Task: estimate the r²SCAN+rVV10 result for ZrPdSi$_3$ [P2/m, #10] (remark: doubtful: it includes the strain energy of another functional's geometry).
Answer: enthalpy of formation -0.55 eV/atom

Q: What does GGA-PBEsol give for SrCaMg2Zn2Ge4 [C222] (+2% uniaxial strain along [001], other dimensions held)?
A: The strain energy E$_s$ is 1.887 meV/atom and the uniaxial normal stress (compression negative) is 1.616 GPa.

Q: What does GGA-PBEsol give for KGdSeS [P2/m, #10]?
A: The polycrystalline transverse sound velocity is 2.346 km/s and the Θ$_D$ (elastic) is 257.6 K.

Q: What does HSE06 hybrid DFT give for In3Ga2Sb5 [I-4m2] (+1.5% shear strain between [110] and [001])?
A: The calculated E$_g$^dir is 0.260 eV.

Task: estimate the GGA-PBEsol result for Ag3PSe4 [Pmn21] (+1.6% biaxial strain in the (100) plane, other dimensions held).
Answer: calculated bandgap 0.29 eV

Q: What does GGA-PBEsol give for RhNi$_2$Cu$_5$ [C2/m, #12]?
A: The atomic volume is 11.4 Å3/atom.

Q: What does r2SCAN meta-GGA give for KNaZnCdBiSb [P3m1, #156]?
A: The density of electronic states g(E) within roughly 0.2 eV on either side of the Fermi level is 0.049 states/eV per atom.

Q: What does r²SCAN+SOC give for Sr2Au2Bi [P4/mbm]?
A: The calculated bandgap is 0.00 eV.

Task: estimate the AM05 result for MnFe2Pt2Co [P4/mmm].
Answer: atomic volume 12.8 Å3/atom

Q: What does HSE06 hybrid DFT give for Fr$_2$KI$_3$ [P$\bar{3}$m1, #164] (P3m1 order with 33% unlike pairs)?
A: The atomic volume is 56.7 Å3/atom.

Q: What does PET-OMAD-S (machine-learned potential) give for Pb₂Cu₄SeSTe₄ [Cm, #8]?
A: The lowest Γ-point phonon frequency excluding acoustic modes (imaginary reported as negative) is 19.98 cm-1.

Q: What does r2SCAN meta-GGA give for V3Hf4Ga [Pmmm] (remark: doubtful)?
A: The enthalpy of formation is -0.15 eV/atom.

Q: What does GGA-PBEsol give for double perovskite Sr$_2$AlTaO$_6$ [Fm$\bar{3}$m, #225]?
A: The median energy of optical excitations is 8.679 eV.

Q: What does r2SCAN meta-GGA give for Al$_8$PAs$_3$Sb$_4$ [C2, #5] (-0.75% uniaxial strain along [010])?
A: The calculated E$_g$^dir is 1.456 eV.

Q: What does RPA@r²SCAN give for ScNb$_3$C$_2$P$_2$ [P3m1, #156]?
A: The enthalpy of formation is -0.96 eV/atom.

Task: estimate the HISS result for Mo$_3$Te$_4$ [R$\bar{3}$, #148] (+2% uniaxial strain along [0001]).
Answer: calculated bandgap 0.00 eV
As measured, unstrained Mo3Te4 (hR15, R-3) has a band gap of 0 eV (a metal, no gap).

Task: estimate the GGA-PBEsol result for Y$_2$CoPt$_3$Si$_4$ [P$\bar{4}$m2, #115].
Answer: net spin moment 0.07 μB/atom

Task: estimate the DFT-LDA result for YCuZnIn$_2$ [I4mm, #107].
Answer: calculated bandgap 0.00 eV

Q: What does DFT-LDA give for RuCu$_4$Al$_5$ [C2/m, #12]?
A: The density of electronic states g(E) within roughly 0.2 eV on either side of the Fermi level is 0.352 states/eV per atom.

Q: What does PET-OMAD-S+D3(BJ) (machine-learned potential) give for Bi$_2$Te$_3$ [P$\bar{3}$m1, #164]?
A: The atomic volume is 32.1 Å3/atom.
In experiments on Bi2Te3 (R-3m), the volume is 33.95 Å³/atom (diffraction).

Task: estimate the vdW-DF result for Cu$_5$Zn$_2$Ga [I4/mmm, #139] (+2.4% uniaxial strain along [110]).
Answer: calculated bandgap 0.00 eV

Task: estimate the PET-OMat-S (machine-learned potential) result for V$_3$Cr$_3$Ge$_2$ [R32, #155] (+0.8% biaxial strain in the (0001) plane).
Answer: strain energy E$_s$ 1.863 meV/atom and mean in-plane stress (negative in compression) 2.904 GPa

Q: What does EAM (force field) give for W3Mo4 [Fmm2]?
A: The atomic volume is 15.8 Å3/atom.

Q: What does DFT-LDA give for Ag$_2$CdGeS$_2$Se$_2$ [Fmm2, #42] (remark: doubtful: it includes the strain energy of another functional's geometry)?
A: The enthalpy of formation is -0.27 eV/atom.